Calculated properties

PW91 gives the (010) surface of orthorhombic VTiSi4 in Amm2 (6.9 Å thick film) a WF of 4.52 eV. GGA-PBEsol gives the (110) surface of cubic niobium monoxide in Pm-3m (13.8 Å thick film) a WF of 3.39 eV. GGA-PBE gives a slab model of the (0001) surface of ruthenium metal (thickness ≈ 9 Å, Pd substituted for the outermost Ru) a WF of 5.06 eV. r²SCAN predicts that an atomically thin sheet of trigonal hafnium ditelluride in P-3m1 (thickness 1 layer) has a WF of 4.78 eV. RPBE predicts that a (311) film of Rh (about 11 Å thick) has a WF of 4.47 eV. rSCAN predicts that the (110) surface of Ba3Sr in Fm-3m (3.4 Å film) has a WF of 2.49 eV. GGA-PBEsol gives the (11-20) surface of trigonal CuNiCo in P3m1 (6.2 Å thick film) a WF of 4.58 eV. GGA-PBEsol predicts that the (001) surface of B20 SnRh (10.3 Å thick film) has a WF of 4.47 eV. GGA-PBE gives the (11-20) surface of rhombohedral VScC2 in R-3m (7.7 Å thick film) a WF of 3.82 eV. RPBE predicts that a (100) film of Ni2GeSi (about 9 Å thick, with Pt for the outermost Ge) has a WF of 4.87 eV. r²SCAN predicts that a slab model of the (111) surface of aluminum (film thickness ~9 Å) has a WF of 4.09 eV. GGA-PBEsol predicts that the (111) surface of cubic nickel in Fm-3m (8.0 Å thick film) has a WF of 5.24 eV. In experiments on the (111) surface of Ni (Fm-3m), the work function is 5.24 eV (single crystal, (111) face, recommended from several methods). GGA-PBE predicts that the (001) surface of rutile vanadium dioxide in P4_2/mnm (7.0 Å thick film) has a WF of 4.52 eV. In experiments on VO2 (P21/c), the work function is 4.81 eV. GGA-PBEsol gives the (110) surface of Co2ZnGe in Fm-3m (4.0 Å film) a WF of 4.84 eV. r²SCAN gives the (001) surface of tetragonal CuTi2 in I4/mmm (15.9 Å thick film) a WF of 3.97 eV. revPBE+D3(BJ) gives the (100) surface of SrCdSi3 in I4mm (4.6 Å film) a WF of 3.80 eV. GGA-PBEsol predicts that the (001) surface of MgPt2Al in P21 (14.9 Å film) has a WF of 4.06 eV. r²SCAN gives the (110) surface of tetragonal tantalum phosphide in I4_1md (7.1 Å thick film) a WF of 4.13 eV. GGA-PBE gives the (010) surface of orthorhombic WNbO4 in Cmmm (7.1 Å thick film) a WF of 5.27 eV. LDA predicts that the (100) surface of orthorhombic CoFe2 in Fmmm (7.0 Å thick film) has a WF of 3.85 eV. PBE+D3 gives a neutral Te monovacancy (V(Te)) (site 1 of 6) in a sheet of InSb3Te6 (cell size N_atoms = 20) (remark: doubtful) a WF of 4.51 eV. GGA-PBE gives the (001) surface of orthorhombic Sn4Pt in Ccce (6.4 Å thick film) a WF of 4.18 eV. Measurements on Sn4Pt (orthorhombic Sn4Pt, Ccce) find a work function of 4.7 eV (film, (010) face, photoemission secondary electron cut-off). WC predicts that the (100) surface of CrCS in Pmn21 (7.2 Å film) (remark: doubtful: the cell's symmetry or starting geometry may have kept it from a lower structure) has a WF of 4.86 eV. GGA-PBEsol gives the (10-10) surface of O1-lithium titanium disulfide (5.9 Å thick film) a WF of 4.71 eV.